DFT results

crystal, space group, system, theory, volume per atom [A^3/atom], experimental value
cubic Cu2Na, No. 227, -, r²SCAN, 15.3, -
tetragonal B2PN, No. 115, under an applied pressure of 2 GPa, GGA-PBE, 8.7, -
AgTaO3, R-3c, -1.5% uniaxial strain along [0001], PET-MAD-S 1.6 (machine-learned potential), 12.0, unstrained AgTaO3 (R3c): volume 12.10 Å³/atom (diffraction)
open-framework Si (Si24), -, -, r²SCAN, 21.6, "Si (Fd-3m): volume 20.02 Å³/atom (300 K, diffraction)"
monoclinic NbTaY2O8, No. 5, -1.2% uniaxial deformation along [100], MACE-MPA-0 (machine-learned potential), 12.7, -
trigonal Nb2MgSr3O9, No. 164, -, MACE-MPA-0+D3(BJ) (machine-learned potential), 13.1, -
monoclinic Ga2Se3, -, -1% biaxial strain parallel to (100), GGA-PBE, 25.8, unstrained Ga2Se3 (Cc): volume 24.56 Å³/atom (diffraction)
layered CoLiO2, -, -, LAK, 8.2, volume 8.06 Å³/atom (diffraction)